First-principles data

With GGA-PBE, we obtain for tantalum(V) oxide [Pmm2] (+1% biaxial strain in the (100) plane) an atomic volume of 13.0 Å³/atom. Measurements on unstrained Ta2O5 (Pmmm) find a volume of 12.73 Å³/atom (diffraction). Calculations on Ga2BSb3 [P3m1] (at 1.5 GPa) with GGA-PBEsol yield a calculated VBM–CBM gap of 0.00 eV. Calculations on ScRuGe [P-62m] with rSCAN yield a ΔH_f of -0.87 eV atom⁻¹. With GGA-PBEsol, we obtain for HgNb2 [P63/mmc] an electronic density of states near the Fermi level (within about 0.2 eV) of 0.598 states/eV per atom. With SevenNet-l3i5 (machine-learned potential), we obtain for CsYSn2O6 [I-42m] (remark: without LO-TO splitting) a highest Γ-point phonon frequency of 626 1/cm. With PET-OMat-S (machine-learned potential), we obtain for GaAlPSb [P3m1] an isotropic shear modulus μ (Hill approximation) of 31.56 GPa, an E_Hill of 80.16 GPa, an elastic tensor component C11 of 106.0 GPa, an elastic tensor component C12 of 40.44 GPa, an elastic tensor component C13 of 26.92 GPa and an elastic tensor component C33 of 122.0 GPa. With rigid-ion Morse (force field), we obtain for cuprite dicopper oxide (+2% uniaxial strain along [111]) an atomic volume of 13.0 Å³/atom. Experiment gives unstrained Cu2O (Pn-3m) a volume of 12.96 Å³/atom (diffraction). With GGA-PBE, we obtain for CdAlS2Cl [P2/m] (at 4.5 GPa) an average electron effective mass of 0.27 m_0. With PET-OMAD-S+D3(BJ) (machine-learned potential), we obtain for HfZrS2Se2 [P-3m1] (remark: without LO-TO splitting) a highest Γ-point phonon frequency of 316 1/cm. With HSE, we obtain for β-trisilicon tetranitride (+2% uniaxial strain along [0001]) a calculated lowest direct band-gap energy E_dir of 5.681 eV. Experimentally, unstrained Si3N4 (Fd-3m) has a band gap of 5.05 eV. With PBE0@PBE, we obtain for RbAuSe [Cmcm] (+1.5% shear strain between [001] and [010]) a calculated lowest direct band-gap energy E_dir of 3.513 eV. With GGA-PBEsol, we obtain for ZrTaN2 [P-3m1] an atomic volume of 11.4 Å³/atom. Calculations on SiGe [R-3m] (+1% biaxial strain in the (0001) plane) with SevenNet-l3i5 (machine-learned potential) yield an atomic volume of 22.2 Å³/atom. Calculations on NbSSe [R3m] (-1.6% biaxial strain in the (0001) plane) with GFN1-xTB (tight binding) yield an electronic density of states near the Fermi level (within about 0.2 eV) of 1.387 states/eV per atom, a mean carrier speed at the Fermi energy of 1.328 10⁵ m/s, a total energy per atom referenced to zero strain of 2.816 meV atom⁻¹ and an average in-plane stress (tensile positive) of -1.953 GPa. Calculations on Ge4Si3 [R3m] (-3.6% biaxial strain in the (0001) plane) with PET-MAD-S 1.6 (machine-learned potential) yield a total energy per atom referenced to zero strain of 32.96 meV atom⁻¹ and an average in-plane stress (tensile positive) of -7.233 GPa. Calculations on Mn3CuZn4 [Im-3m] (-1% biaxial strain in the (111) plane) with GGA-PBE (remark: doubtful) yield an average in-plane stress (tensile positive) of -2.707 GPa. With MACE-MPA-0 (machine-learned potential), we obtain for BaZrAl8 [C2/m] a lowest Γ-point phonon frequency excluding acoustic modes (imaginary reported as negative) of 47.26 1/cm. With r²SCAN, we obtain for Cd4S2SeTe [C2/m] a ΔH_f of -0.58 eV atom⁻¹. With DFT-LDA, we obtain for GaAl3As3Sb [R3m] an elastic Debye temperature θ_D of 347.9 K. Calculations on AgCdVO4 [Pnma] (-3.6% uniaxial strain along [001]) with SevenNet-0 (machine-learned potential) yield a total energy per atom referenced to zero strain of 3.721 meV atom⁻¹ and a uniaxial tensile stress (negative in compression) of -2.272 GPa. Calculations on lithium metatantalate [Cmcm] (-2% biaxial strain in the (100) plane) with GGA-PBEsol yield a lowest Γ-point phonon frequency excluding acoustic modes (imaginary reported as negative) of 60.75 1/cm. With GFN1-xTB (tight binding), we obtain for Ge2Si [C2/m] a calculated VBM–CBM gap of 0.27 eV. Calculations on GaAlO3 [Cm] (at 6 GPa) with GGA-PBEsol yield an atomic volume of 9.7 Å³/atom. With GGA-PBEsol, we obtain for ZrRuBi [P-62m] an atomic volume of 19.7 Å³/atom.